First-principles data

compound	space group	system	theory	volume per atom [Å^3/atom]	expt.
trigonal Hf4S9SeSn	P3m1, No. 156	pressure: 6 GPa	rev-vdW-DF2	20.0	-
monoclinic C5H5Cl3Ti	P21/m, No. 11	-	r²SCAN+D3(BJ)	14.1	volume 14.71 Å³/atom (296 K, diffraction)
tetragonal Mn2Fe3Ni2 intermetallic	I4mm, No. 107	biaxially strained by -1% in the (110) plane	MEAM (force field)	11.7	-
orthorhombic potassium uranium oxide (K2UO4)	Cmmm, No. 65	-	r²SCAN+D3(BJ)	21.0	K2UO4 (I4/mmm): volume 17.62 Å³/atom (diffraction)
monoclinic scandium vanadium oxide (Sc2V2O7)	C2/m, No. 12	FM spin arrangement	DFT (PBEsol)	12.6	-
tetragonal CaNi2O4Sb2Se2	I4/mmm, No. 139	-1.2% strain applied along the [110] axis	r²SCAN+rVV10	16.1	-
orthorhombic LaOS	Cmce, No. 64	biaxially strained by -3.6% in the (010) plane	SCAN	18.5	unstrained LaOS (Cmce): volume 19.43 Å³/atom (diffraction)
orthorhombic AuGeRhS4	Imma, No. 74	biaxially strained by -2.25% in the (100) plane	HSE06 hybrid DFT	17.9	-
Rb2Li2ZrTe4	C222	-	CAM-B3LYP	37.7	-
monoclinic Cu2Se3Si	Cm, No. 8	-	PET-OMAD-S (machine-learned potential)	20.3	-
tetragonal cobalt platinum arsenide (CoPtAs)	P4/nmm, No. 129	-	r2SCAN meta-GGA	13.8	-
rhombohedral scandium aluminum gallium nitride (Sc2Al2GaN5)	R-3m, No. 166	-	r2SCAN meta-GGA	9.7	-